According to r2SCAN, a neutral O-site vacancy (V_O) (3-fold site) in GeHf₂O₈Zr [I4̄2m, tetragonal] (24-atom simulation cell) has a theoretical largest gap near EF of 2.627 eV and a theoretical HOMO-LUMO energy gap ΔEHL of 1.577 eV. According to HSE06, Pt replacing Bi (Pt_Bi) (7-fold site) in triclinic bismuth niobate (12.5% Pt doping) has a theoretical largest gap near EF of 2.033 eV, a theoretical HOMO-LUMO energy gap ΔEHL of 1.757 eV, a total spin magnetic moment of the cell of 1 Bohr magnetons and a largest atomic spin magnetic moment of 0.494 Bohr magnetons. In experiments on undoped BiNbO4 (P-1), the band gap is 3.36 eV (powder, diffuse reflectance). At the LC-ωPBE level, a neutral interstitial H atom (Hᵢ) in Br₆K₂Ru [C2/m, monoclinic] (36-atom simulation cell) (remark: doubtful) shows a theoretical largest gap near EF of 4.402 eV and a theoretical HOMO-LUMO energy gap ΔEHL of 4.402 eV. According to HSE06, Co replacing Zn (Co_Zn) in chalcopyrite zinc tin phosphide [I4̄2d, tetragonal] (25% Co doping) has a theoretical largest gap near EF of 1.231 eV, a theoretical HOMO-LUMO energy gap ΔEHL of 1.231 eV, a total spin magnetic moment of the cell of 3 Bohr magnetons and a largest atomic spin magnetic moment of 2.378 Bohr magnetons. In the lab, undoped ZnSnP2 (chalcopyrite, I-42d) shows a band gap of 1.66 eV (at Γ). At the RS-DDH level, Bi replacing As (Bi_As) in As₂BaO₈Pt [C2/m, monoclinic] (substituted fraction x = 1/6) shows a theoretical largest gap near EF of 3.592 eV and a theoretical HOMO-LUMO energy gap ΔEHL of 3.592 eV. According to r2SCAN0, BiCsSTe [R3m, rhombohedral] has a theoretical largest gap near EF of 2.795 eV and a theoretical HOMO-LUMO energy gap ΔEHL of 2.795 eV. According to HSE06, Cd replacing Zn (Cd_Zn) in ilmenite-type zinc metatitanate (25% Cd doping) has a theoretical largest gap near EF of 4.810 eV and a theoretical HOMO-LUMO energy gap ΔEHL of 4.810 eV. As measured, undoped ZnTiO3 (R-3) has a band gap of 3.1 eV. According to r2SCAN, Gd replacing Nb (Gd_Nb) in M-yttrium niobate (substituted fraction x = 1/4) has a theoretical largest gap near EF of 3.039 eV and a theoretical HOMO-LUMO energy gap ΔEHL of 0.672 eV. When undoped YNbO4 (monoclinic fergusonite, C2/c) is measured, the band gap is 4.56 eV (powder, 300 K, diffuse reflectance). At the HISS level, Pd replacing Ta (Pd_Ta) in Ba₂LaO₆Ta [R3̄, rhombohedral] (substituted fraction x = 1/4) shows a theoretical largest gap near EF of 2.827 eV, a total spin magnetic moment of the cell of 1 Bohr magnetons and a largest atomic spin magnetic moment of 0.448 Bohr magnetons. At the HSE06 level, a neutral O-site vacancy (V_O) in perovskite LaNO₂Zr (40-atom simulation cell) shows a theoretical largest gap near EF of 1.641 eV and a theoretical HOMO-LUMO energy gap ΔEHL of 0.690 eV. Experimentally, undoped LaNO2Zr (Pnma) has a band gap of 2.8 eV. According to PBE0-1/3, Mg replacing vanadium (Mg_V) in gurimite (barium orthovanadate) (substituted fraction x = 1/4) (remark: doubtful) has a theoretical largest gap near EF of 3.356 eV. As measured, undoped Ba3V2O8 (rhombohedral, R-3m) has an optical gap of 4.0 eV (fundamental absorption boundary, optical absorption). According to HSE06+D3(BJ), selenium monosulfide [P1, triclinic] has a theoretical largest gap near EF of 1.943 eV and a theoretical HOMO-LUMO energy gap ΔEHL of 1.943 eV. According to HSE06, Cd replacing Al (Cd_Al) (site 2 of 7) in Al₇As₄P₃ [R3m, rhombohedral] (substituted fraction x = 1/21) has a theoretical largest gap near EF of 1.935 eV and a theoretical HOMO-LUMO energy gap ΔEHL of 0.000 eV. At the TPSS level, Lu substituting for Pb in rock-salt PbSe [Fm-3m] (6.25% Lu) shows a theoretical largest gap near EF of 0.557 eV and a theoretical HOMO-LUMO energy gap ΔEHL of 0.000 eV. Measurements on undoped PbSe (Fm-3m) find a band gap of 0.27 eV (approximate). At the HSE06 level, wolframite-type NiMoO4 [P2/c] (remark: not the ground state) shows a theoretical largest gap near EF of 2.840 eV, a theoretical HOMO-LUMO energy gap ΔEHL of 2.840 eV and a largest atomic spin magnetic moment of 1.715 Bohr magnetons. When it is measured, the band gap is 1.7 eV (polycrystal, 295 K, optical reflectance edge). When NiMoO4 (C2/m) is measured, the ordered moment is 1.45 μB (for Ni, 1.5 K, neutron powder diffraction). According to HSE06, Bi replacing Ge (Bi_Ge) in Br₂FGeRb [P2₁/m, monoclinic] (substituted fraction x = 1/6) has a theoretical largest gap near EF of 1.838 eV, a theoretical HOMO-LUMO energy gap ΔEHL of 1.798 eV, a total spin magnetic moment of the cell of 1 Bohr magnetons and a largest atomic spin magnetic moment of 0.139 Bohr magnetons. According to HSE06, Br₆CaIn₂Pb [R3, rhombohedral] has a theoretical largest gap near EF of 3.789 eV and a theoretical HOMO-LUMO energy gap ΔEHL of 3.789 eV. At the HSE06 level, a neutral S-site vacancy (V_S) (next to 3 Cd and 1 Zn) in ordered Cd₀.₂₅Zn₀.₇₅S₀.₅Te₀.₅ [P3m1, trigonal] (32-atom simulation cell) shows a theoretical largest gap near EF of 1.121 eV and a theoretical HOMO-LUMO energy gap ΔEHL of 1.121 eV. At the DD-r2SCANH level, Se replacing Cl (Se_Cl) in ClN₅S₅ [C2/c, monoclinic] (substituted fraction x = 1/4) shows a theoretical largest gap near EF of 1.776 eV, a theoretical HOMO-LUMO energy gap ΔEHL of 1.776 eV, a total spin magnetic moment of the cell of 1 Bohr magnetons and a largest atomic spin magnetic moment of 0.655 Bohr magnetons. According to HSE06, Te replacing Se (Te_Se) in stannite copper cadmium germanium selenide [I4̄2m, tetragonal] (substituted fraction x = 1/16) has a theoretical largest gap near EF of 0.859 eV and a theoretical HOMO-LUMO energy gap ΔEHL of 0.859 eV. As measured, undoped Cu2CdGeSe4 (I-42m) has a band gap of 1.29 eV (300 K). According to r2SCAN+rVV10, ordered CdS₀.₂Se₀.₆Te₀.₂ [Cm, monoclinic] has a theoretical largest gap near EF of 0.366 eV and a theoretical HOMO-LUMO energy gap ΔEHL of 0.366 eV. According to DSH, a neutral Te vacancy (next to 3 Be and 1 Zn) in Be3HgZn2Te6 [P3m1] (36-atom cell) has a theoretical largest gap near EF of 1.344 eV and a theoretical HOMO-LUMO energy gap ΔEHL of 1.344 eV. At the HSE06 level, a neutral Cd self-interstitial (Cdᵢ) in ordered CdS₀.₇₅Se₀.₂₅ [Pm, monoclinic] (32-atom simulation cell) shows a theoretical largest gap near EF of 1.070 eV and a theoretical HOMO-LUMO energy gap ΔEHL of 0.948 eV. At the CAM-B3LYP level, Ca replacing Cd (Ca_Cd) in cadmium cyanamide [R3̄m, rhombohedral] (substituted fraction x = 1/13) shows a theoretical largest gap near EF of 6.657 eV and a theoretical HOMO-LUMO energy gap ΔEHL of 6.657 eV.